Simulation summary

MoPt<sub>2</sub> (Immm) by DFT (PBE) (remark: doubtful: it includes the strain energy of another functional's geometry) -> formation energy per atom -0.4 eV/atom
MgZn2O3 (Cm), neutral Mg vacancy (site 1 of 2), 36-atom cell by DFT (PBEsol) -> net spin magnetisation per cell 2 Bohr magnetons, largest single-site spin moment (m<sub>max</sub>) 0.249 Bohr magnetons
Sc<sub>3</sub>Al<sub>2</sub>N<sub>5</sub> (Immm) by PET-OMat-S (machine-learned potential) -> Debye characteristic temperature from elastic data 913.1 K
L11 PtAg (R-3m), (11-20) surface, 9.7 Å film by DFT (PBEsol) -> vacuum work function 4.7 eV
Sn<sub>3</sub>GeSe<sub>8</sub> (P-3m1), 2D form, 2L by HSE03 -> calculated band gap E<sub>g</sub> 0.7 eV
WSiGe (Pmmn) by DFT (PBEsol) -> average volume per atom 14 Å³/atom
SiGe (R-3m), (11-20)-oriented surface, 4.0 Å thick hydrogen-passivated film by DFT (LDA) -> ionisation energy 5.1 eV
PdPt<sub>3</sub>Si<sub>4</sub> (Amm2), substitutional Co impurity at the Pt site (site 2 of 2), 16.7% Co doping by rSCAN -> N(E) within ~0.4 eV of E<sub>F</sub> 0.140 states/eV per atom
W<sub>3</sub>MoS<sub>4</sub>Te<sub>4</sub> (Pm) by HSE06@PBE -> calculated band gap E<sub>g</sub> 0.9 eV
alpha-GeSe, 2D form, 2L by DFT (LDA) -> CBM depth below vacuum 3.7 eV [observed: GeSe (Pnma): electron affinity 4.27 eV (ionisation energy less the band gap)]
HfZrC2 (R-3m), Y substituting for Zr, under +1% of biaxial strain in the (0001) plane ({111} on the underlying cubic axes), 1 in 8 by DFT (LDA) -> N(E) within ~0.4 eV of E<sub>F</sub> 0.174 states/eV per atom
Sc<sub>2</sub>Sn<sub>2</sub>O<sub>7</sub> (Fd-3m), neutral Sc monovacancy, 44 atoms per supercell by DFT (LDA) -> net spin magnetisation per cell 2.955 Bohr magnetons, largest single-site spin moment (m<sub>max</sub>) 0.242 Bohr magnetons